First-principles data

tetragonal Ga$_2$CuPS$_2$ in I-4m2, tetragonal by PBEsol → volume per atom 19 Å³/atom
hexagonal SnInCu$_6$ in P-6m2, hexagonal by PBEsol → heat of formation 0.0 eV atom⁻¹
hexagonal Al$_3$Ga$_2$NiZr$_3$ in P-62m, hexagonal by PBEsol → computed E$_g$ 0.0 eV
triclinic C$_{36}$H$_{22}$Br$_3$N$_{10}$ in P-1, triclinic by MACE-MPA-0+D3(BJ) (machine-learned potential) → volume per atom 13 Å³/atom; vs measured: volume = 12.88 Å³/atom (293 K, diffraction)
tetragonal ordered Ba1.5Sr0.5NiPO6 in P-4m2, No. 115 by PBEsol (remark: doubtful: two programs disagree under PBEsol) → reflectance at 589 nm 19.01 %, Im(ñ) at 589 nm 1.043
tetragonal SnLa$_2$O$_2$ in I4/mmm, tetragonal by MACE-MPA-0 (machine-learned potential) (remark: without LO-TO splitting) → top zone-centre optical mode 427 1/cm
CuHf in Pm-3m by r2SCAN → N(E) within ~0.2 eV of E$_F$ 1.526 states/eV per atom, mean Fermi speed 2.503 10⁵ m/s, max. atomic spin moment m$_s$ 0.000 μ_B
triclinic C$_6$H$_6$I$_2$N$_2$O in P-1, triclinic by r2SCAN+D3(BJ)-ATM → electron band mass 2.63 mₑ
monoclinic SnCaSb$_2$O$_8$ in C2/m, monoclinic by r2SCAN → compression modulus 176 GPa
triclinic C$_{18}$H$_{22}$P$_2$O$_4$ in P-1, triclinic by r2SCAN+D3(BJ) → volume per atom 10 Å³/atom
monoclinic Zr$_3$PbBa$_2$O$_9$ in C2, monoclinic, biaxially strained by +2.4% in the (100) plane by PET-OMat-S+D3(BJ) (machine-learned potential) → volume per atom 15 Å³/atom
Pt3AgCd2 in P4/mmm, on the lattice of Pt3AgZn2 by r2SCAN → N(E) within ~0.2 eV of E$_F$ 0.274 states/eV per atom
triclinic C$_2$H$_7$N$_3$S$_2$ in P-1, triclinic by vdW-DF2 (remark: doubtful) → hole effective mass (harmonic mean over directions) 3.886 mₑ
trigonal ordered SnTaS$_{0.5}$Se$_{3.5}$ in P3m1, trigonal by r2SCAN+D3(BJ) → volume per atom 24 Å³/atom
trigonal ZnHg$_3$Mg$_2$S$_6$ in P3m1, trigonal by HSE06 → computed E$_g$ 1.5 eV
C10H8N2S in P-1, at 1.5 GPa by rVV10 → lowest optical phonon frequency at Γ (imaginary shown as negative) 68.37 1/cm
trigonal Sn$_2$CuPd$_2$Au in P3m1, trigonal, ε_[1-100] = +0.5%, uniaxial by HSE06 → volume per atom 17 Å³/atom
monoclinic MgSb$_4$ in P2$_1$/c, monoclinic by PET-MAD-S 1.6 (machine-learned potential) → compression modulus 33 GPa
cubic Mg$_2$FeH$_6$ (dimagnesium iron hexahydride) in Fm-3m, cubic by PBE0 → photon energy at which the absorption coefficient reaches 10 μm⁻¹ 5.820 eV, reflectance at 589 nm 12.05 %, n at 589 nm 2.063, Im(ñ) at 589 nm 0.000, n at 193 nm 2.505, Im(ñ) at 193 nm 0.082
hexagonal tripotassium bismuthide in P6$_3$/mmc, hexagonal by PBEsol (remark: without LO-TO splitting) → top zone-centre optical mode 125 1/cm
cubic InPt$_2$Zr in Pm-3m, cubic by r2SCAN → heat of formation -0.9 eV atom⁻¹
triclinic C$_{14}$H$_8$Hg$_2$I$_4$S$_6$ in P-1, triclinic, biaxially strained by +2.25% in the (001) plane by PET-OMat-S+D3(BJ) (machine-learned potential) → volume per atom 18 Å³/atom; vs measured: unstrained C14H8Hg2I4S6 (P-1): volume = 17.91 Å³/atom (100 K, diffraction)
IrSbTe in Pmn21 by optB88-vdW → volume per atom 24 Å³/atom
orthorhombic SnCoRhCeSi in Imm2, orthorhombic by SevenNet-0 (machine-learned potential) → compression modulus 92 GPa
hexagonal AlCo$_5$ in P-62m, hexagonal by MS-PBEl → magnetization M 1.3 μB/atom
tetragonal Ni$_2$MoTaTi$_2$ in P4mm, tetragonal by PBEsol → volume per atom 14 Å³/atom
hexagonal CrV$_2$B$_6$ in P6/mmm, hexagonal by TM → volume per atom 8 Å³/atom
cubic AlPt$_7$ in Fm-3m, cubic, ε_[111] = +3%, uniaxial by r2SCAN+SOC → E(ε) − E(0) 9.853 meV/atom, stress along the uniaxial loading direction (positive for tension) 6.828 GPa
orthorhombic Al$_6$N$_3$P$_2$As in Pmm2, orthorhombic, at p = 4 GPa by rMS-RPBEl → N(E) within ~0.4 eV of E$_F$ 0.114 states/eV per atom
orthorhombic MnCa$_2$O$_3$ in Immm, orthorhombic, ε_[010] = +1.2%, uniaxial by HSE06 → computed E$_g$ 4.1 eV
CuNiO2 in I4122, +3% biaxial strain in the (100) plane by r2SCAN → N(E) within ~0.2 eV of E$_F$ 0.636 states/eV per atom, direction-averaged in-plane stress σ$_{ip}$ (positive for tension) 6.339 GPa
tetragonal ordered MgSn$_{0.5}$Si$_{0.5}$N$_2$ in I-4, tetragonal, ε_[001] = +1%, uniaxial by PBEsol → average lateral strain -0.394 %